Computed values

When CdI2-type HfS$_2$ is calculated with HSE06+D3(BJ), the computed lowest direct bandgap is 2.783 eV.
We ran r2SCAN+rVV10 on Mg1 O6 Sn5 (P4mm) (external pressure of 3 GPa) (remark: doubtful: the gap is so narrow that the bands may be crossed or inverted) and found that its computed lowest direct bandgap is 1.594 eV.
We ran GW (G₀W₀@PBE) on anatase (TiO$_2$) and found that its computed lowest direct bandgap is 3.943 eV. As measured, it has a smallest direct gap of 3.5 eV (anatase).
When Br1 C1 I1 N1 P1 Pb2 (Pm) is calculated with GLLB-SC, the computed lowest direct bandgap is 3.195 eV.
When Al1 Ga1 In5 N7 (R3m) (uniaxial strain ∥ [0001]: -1.5%) is calculated with DFT-LDA, the computed lowest direct bandgap is 0.716 eV.
We ran rVV10 on C$_{18}$H$_8$N$_4$O$_2$ (C2/m) (uniaxial strain ∥ [100]: -1%) and found that its computed lowest direct bandgap is 1.477 eV.
We ran WC on B2 Cd1 O14 P2 Zn5 (P1) and found that its computed lowest direct bandgap is 3.114 eV.
We ran PBE0 on Al2 La1 O6 Sc1 (P$\bar{3}$m1) and found that its computed lowest direct bandgap is 6.062 eV and its 50th-percentile optical transition energy is 11.88 eV.
We ran evGW0@PBEsol on ZrTiSe2H2Br2 (R3m) and found that its computed lowest direct bandgap is 2.778 eV.
We ran GGA-PBEsol on Mg4 S2 Se1 Te1 (P3m1) (-2% (0001) biaxial strain) and found that its computed lowest direct bandgap is 1.189 eV.
When Cu1 Na5 O2 Te1 (P4/mmm) is calculated with DD-PBE0, the computed lowest direct bandgap is 3.509 eV.
When C$_4$H$_{10}$N$_4$Se$_2$ (P2$_1$/c) is calculated with HSE06+D3, the computed lowest direct bandgap is 3.720 eV and the direction-averaged hole mass m$_h$ (harmonic mean) is 1.649 m₀.
When Rb3NbSe2Te2 (Fmm2) is calculated with HSE06 hybrid DFT, the computed lowest direct bandgap is 2.168 eV and the direction-averaged hole mass m$_h$ (harmonic mean) is 0.965 m₀.
We ran rVV10 on RnF3 (P21/c) and found that its computed lowest direct bandgap is 2.412 eV.
We ran PBE0 on rock-salt YN (Fm$\bar{3}$m) (uniaxial strain ∥ [001]: +1%) and found that its computed lowest direct bandgap is 2.214 eV. Experimentally, unstrained YN (Fm-3m) has a smallest direct gap of 1.45 eV (powder, optical absorption edge).
We ran GGA-PBEsol on Cs1 H5 O8 P2 (P$\bar{1}$) and found that its computed lowest direct bandgap is 5.489 eV.
We ran TASK on Hg1 Se1 Sn1 Te1 (P6$_3$mc) (external pressure of 4.5 GPa) and found that its computed lowest direct bandgap is 0.927 eV.
We ran HSE06+D3 on Ag1 H4 N1 Te4 W1 (I$\bar{4}$) and found that its computed lowest direct bandgap is 1.347 eV.
When stannite Cu$_2$ZnSnSe$_4$ is calculated with B3PW91, the computed lowest direct bandgap is 0.881 eV. In the lab, Cu2ZnSnSe4 (I-4) shows a band gap of 1.04 eV.
When Ge4 Pb1 Si10 Sn1 (Amm2) (+0.75% (010) biaxial strain) is calculated with GW (G₀W₀@r2SCAN), the computed lowest direct bandgap is 0.971 eV.
When As3 B4 Ga1 P1 Sb1 (P1) (+2% (100) biaxial strain) is calculated with HSE06 hybrid DFT, the computed lowest direct bandgap is 2.422 eV.
When B2 Ge1 Hg1 O6 (R$\bar{3}$) (-0.75% (11$\bar{2}$0) biaxial strain) is calculated with HSE06 hybrid DFT, the computed lowest direct bandgap is 4.118 eV.
When KLiSn4Cl10 (I422) is calculated with GGA-PBEsol, the computed lowest direct bandgap is 2.781 eV.
When Na2TiWN4 (I-4) is calculated with HSE06 hybrid DFT, the computed lowest direct bandgap is 3.549 eV, the arithmetic mean of the Voigt and Reuss shear moduli is 39.58 GPa, the polycrystalline Young's modulus (Hill) is 100.7 GPa, the elastic constant C$_{11}$ is 132.0 GPa, the elastic constant C$_{12}$ is 33.31 GPa and the elastic constant C$_{13}$ is 58.25 GPa.